[GGA-PBEsol] (11-20)-oriented AlInAsSb surface [R3m, rhombohedral], 3.9 Å film: electron affinity (EA) = 4.0 eV
[GGA-PBEsol] (100)-oriented CrWSi4 surface [C2/m, monoclinic], 3.8 Å film (remark: doubtful): work function Φ = 4.4 eV
[GGA-PBE] Ge11Si3 [P1], neutral Ge interstitial, 42-atom cell, Si-rich (remark: doubtful: it includes the strain energy of another functional's geometry): formation energy = 3.9 eV
[MS2] ZrSeTe, sheet, under -2% of biaxial strain in its plane: electronic DOS in a window of about ±0.4 eV centered on the Fermi energy = 0.245 states/eV per atom
[SCAN] Ru2WNb2Ta [P4mm, tetragonal]: electronic DOS in a window of about ±0.4 eV centered on the Fermi energy = 0.833 states/eV per atom
[r²SCAN] C15 MgZn2 [Fd-3m], Ti substituting for Mg, 1 in 8: ΔE_sub = -0.2 eV
[GGA-PBEsol] (111)-oriented cubic SrF2 surface, 13.3 Å film: theoretical minimum direct energy gap = 6.572 eV
[PET-OMat-S (machine-learned potential)] ordered ZrAs1.25P0.75 [Pm, monoclinic]: V/N = 18 Å³/atom
[PET-OMat-S (machine-learned potential)] GaIn3Se2S2 [R3m, rhombohedral], Cl-for-Se substitution (Cl_Se) (next to 3 In), 1 in 8 (remark: doubtful: it includes the strain energy of another functional's geometry): ΔE_sub = -0.2 eV
[PET-OMAD-S (machine-learned potential)] MnP-type PdGe [Pnma, orthorhombic]: V/N = 16 Å³/atom; vs measured: volume = 15.75 Å³/atom (diffraction)
[GGA-PBE] LiAg2Ga [Fm-3m], (110) surface, 4.4 Å film (remark: doubtful: it includes the strain energy of another functional's geometry): E_surf = 0.8 J/m^2
[PET-MAD-S 1.6 (machine-learned potential)] vacancy-ordered double perovskite PtRb2I6: enthalpy of formation = -1.1 eV per atom